GST124 (GeSb2Te4) [No. 160], ultrathin sheet, thickness 1 layer | revTPSS (remark: doubtful) | EA: 4.72 eV
Ge3Si13 [No. 1], Al(Si) (site 4 of 13), 1 in every 26 substituted | DFT-PBE | calculated largest energy gap near the Fermi level: 0.314 eV | calculated occupied-unoccupied gap: 0.000 eV
BiS3Sb3Te3, Sn(Sb) (site 2 of 3) in a sheet, 1 in every 6 substituted | DFT-PBEsol (remark: doubtful) | total spin moment per cell: 0.318 Bohr magnetons | maximum local spin moment: 0.042 Bohr magnetons
Co2Fe [No. 139] | DFT (LDA) | net magnetic moment μ: 1.80 μB per atom
Al2RhRu [No. 123], (110) surface, 6.3 Å thick | DFT-PBE | N(E) within ~0.2 eV of EF: 0.776 states/eV per atom
Co2Mn2N [No. 65], C(N), 1 in every 5 substituted | DFT-PBEsol | N(E) within ~0.4 eV of EF: 0.867 states/eV per atom | spin polarisation in the vicinity of the Fermi level: 17.66 % | total spin moment per cell: 32.5 Bohr magnetons | maximum local spin moment: 2.072 Bohr magnetons
α-gallium oxide [No. 167], (0001) surface, 6.7 Å thick | DFT-PBE | EA: 4.14 eV; vs observed: Ga2O3 (C2/m): electron affinity = 4 eV
CCa3O [No. 221] | DFT (LDA) | volume per atom: 17.3 Å^3/atom
TaMoC2 [P-6m2], (11-20) surface, 5.9 Å film | DFT (LDA) | E_surf: 3.50 J/m^2
LaRhSi3 [No. 107], (100) surface, 8.5 Å thick | DFT-r2SCAN | electron work function: 3.98 eV
CoAgCuIn [P3m1] | MS2 | net magnetic moment μ: 0.44 μB per atom
Tl3AsSe2S [Cm], neutral As vacancy, 28-atom cell | DFT-PBEsol | calculated largest energy gap near the Fermi level: 0.595 eV | calculated occupied-unoccupied gap: 0.000 eV
FeMo2 [No. 69], (001) surface, 12.9 Å thick | DFT-PBE | N(E) within ~0.2 eV of EF: 0.885 states/eV per atom | spin polarisation in the vicinity of the Fermi level: 6.92 % | maximum local spin moment: 2.348 Bohr magnetons
zincblende aluminum arsenide [No. 216], neutral As(Al), supercell of 54 atoms, under arsenic-rich conditions | MACE-MPA-0 (machine-learned potential) | defect formation energy: 0.80 eV
HPbOBr [Pnma], neutral Pb-on-Br antisite, 32-atom cell, from the pure elements | DFT-PBEsol | defect formation energy: 4.39 eV
orthorhombic lanthanum gallate | DFT-PBEsol | calculated VBM–CBM gap: 3.66 eV; vs observed: band gap = 4.4 eV (orthorhombic perovskite)
BGaNP [No. 31] | DFT-PBEsol | ΔEf: -0.48 eV/atom
CHfN2Ti2 [No. 71], (010) surface, 4.4 Å thick | DFT-PBE | N(E) within ~0.2 eV of EF: 0.467 states/eV per atom
wurtzite indium antimonide [No. 186] | MACE-MPA-0+D3(BJ) (machine-learned potential) | ΔEf: -0.04 eV/atom; vs observed: InSb (cubic, F-43m): formation enthalpy = -30.5 kJ/mol (298 K)
Ca3SSe2 [No. 187] | DFT-PBE | stiffness matrix element C13: 24.08 GPa | stiffness matrix element C33: 112.0 GPa | stiffness matrix element C44: 26.47 GPa
SSe2TeZn4 [No. 156], (11-20) surface, 4.0 Å thick | DFT-PBEsol | ⟨dNN⟩: 2.341 Å | z_max − z_min of the slab's atomic positions: 2.877 Å | minimum nearest-neighbour distance: 2.237 Å
rutile VO2 [P42/mnm] | DFT-PBEsol | volume per atom: 9.6 Å^3/atom; vs observed: volume = 9.77 Å³/atom (diffraction)
germanium (Ge) [No. 194], (0001) surface, 12.0 Å thick | PET-MAD-S 1.6 (machine-learned potential) | E_surf: 0.37 J/m^2; vs observed: Ge (Fd-3m): surface energy = 1.06 J/m² ({111} implied)
wurtzite indium nitride, (11-20) surface, 5.3 Å thick | DFT (LDA) | E_surf: 1.68 J/m^2